* Lu2ZrO5, (001) film, about 11 Å thick (on the ordered crystal's own axes): vdW-DF2 electron affinity χ 1.66 eV
* Al₆Mn₂YLa (Fm3̄m): PET-OMat-S (machine-learned potential) V/N 19.3 Å³/atom
* ordered Cd₀.₈Hg₀.₂Te (Cm), neutral Hᵢ, 30-atom simulation cell: DFT-HSE06 calculated width of the largest electronic gap close to EF 1.054 eV, calculated energy of the lowest unoccupied state relative to the highest occupied state 0.000 eV [expt.: undoped Cd0.8Hg0.2Te (alloy, F-43m): band gap = 1.05 eV (300 K, optical transmission)]
* CoZrC (P6̄2m), (101̄0) slab, 10.3 Å thick film: r²SCAN+rVV10 E_vac − EF 3.46 eV
* In4GaAl3P8 (Cm): HISS calculated width of the largest electronic gap close to EF 2.345 eV, calculated energy of the lowest unoccupied state relative to the highest occupied state 2.345 eV
* InNi₃Mg₂ (P6₃/mmc): MACE-MPA-0 (machine-learned potential) K0 90 GPa
* UPb2TeO8 (P21/c), neutral Te-on-Pb antisite, 24-atom cell: N12 calculated width of the largest electronic gap close to EF 1.279 eV, calculated energy of the lowest unoccupied state relative to the highest occupied state 0.370 eV
* Ga₂AuKTe₄ (I4̄): DFT-r2SCAN N(E) within ~0.4 eV of EF 0.237 states/eV per atom
* L12 Pt₃Mg: r²SCAN+SOC V/N 15.1 Å³/atom [expt.: Pt3Mg (P4/mmm): volume = 14.00 Å³/atom (diffraction)]
* MnGaGe (P4/nmm), Sb substituting for Ge, 1 in 8: DFT-r2SCAN substitutional energy 0.34 eV
* Cu₂Au₃ (I4/mmm), (110) slab, 6.0 Å thick film: DFT-PBEsol E_vac − EF 5.12 eV
* HfIn₂MnO₆ (R3), neutral Hf_{Mn}, 40-atom supercell, elemental reference states: DFT-HSE06 (remark: doubtful: it includes the strain energy of another functional's geometry) formation energy -1.89 eV
* AuTi₄C₂As (P6̄m2), neutral V_{C}, 32-atom supercell, elemental reference states: DFT-PBEsol formation energy 2.66 eV
* Co₂GdB₂ (I4/mmm), (100) slab, 8.8 Å thick film: DFT-PBEsol surface formation energy 2.93 J m-2
* Pb₃Au (I4̄2m), (110) slab, 8.5 Å thick film: DFT-HSE06 calculated E_gap 0.00 eV [expt.: bulk Pb3Au (tetragonal, I-42m): band gap = 0 eV (a metal, no gap)]
* SnAt₂ (P6₃mc), nanosheet, 1-layer-thick film: DFT (LDA) electron affinity χ 4.24 eV
* IrB₃ (P6₃/mmc), neutral V_{B} (4-fold site), iridium-rich, 32 atoms/cell: DFT-HSE06 (remark: doubtful: it includes the strain energy of another functional's geometry) formation energy 0.59 eV
* Zr₂MnIn₂S₆ (C2/m), Zn_{In}, substitution level 1/6: PBEsol+DMFT (remark: not the ground state) largest persistent d-electron local moment in the paramagnet 4.725 μB, instantaneous d-shell moment (maximum over sites) 4.755 μB
* cubic BiRb₃, (110) slab, 12.6 Å thick film: DFT-HSE06 electron affinity χ 2.23 eV
* AgAl3 (P4/nmm), (100) surface, 12.9 Å film: DFT-r2SCAN average nearest-neighbor distance 2.763 angstrom, separation of the film's two opposite outermost atomic planes 11.35 angstrom, min. internuclear distance 2.706 angstrom
* Ti2TaIr (P4/mmm): PET-OMAD-S (machine-learned potential) elastic constant C11 201.7 GPa, elastic constant C12 204.4 GPa, elastic constant C13 126.1 GPa, elastic constant C33 253.8 GPa, elastic constant C44 87.92 GPa
* Rh₄TiCa₂As₃ (P4̄m2), Pb_{As} (4-fold site), substitution level 1/9: DFT-r2SCAN substitutional energy 1.78 eV
* ZrPd14In (P4/mmm): DFT-r2SCAN a-axis length 5.613 angstrom, c-axis lattice parameter 7.861 angstrom
* HfTi2TaS2Te5Se (Pm): r²SCAN+D3(BJ) formation energy per atom -1.01 eV/atom